Computed values

compound  space group  case  method  result  measured
Cr2ZnSe4  Fd-3m, No. 227  -0.8% uniaxial strain along [111]  PBE  volume 21.1 Å³/atom  -
Au3Fe3O8  R32, No. 155  -  AM05  magnetic moment 0.64 μB/atom  -
alpha-zirconium monosilicide  Pnma, No. 62  -  PBEsol  volume 17.3 Å³/atom  volume = 17.41 Å³/atom (diffraction)
titanium dioxide  P6222, No. 180  -  LDA  volume 19.2 Å³/atom  TiO2 (P42/mnm): volume = 10.41 Å³/atom (diffraction)